DFT results

At the HSE06+D3 level, the rubidium copper zirconium sulfide RbCuZrS<sub>3</sub> [Cmcm, no. 63] shows an average volume per atom of 21 Å3/atom.
According to r²SCAN+rVV10, NdIr2 [Fd-3m] has an average volume per atom of 18 Å3/atom. In experiments on it, the volume is 18.33 Å³/atom (diffraction).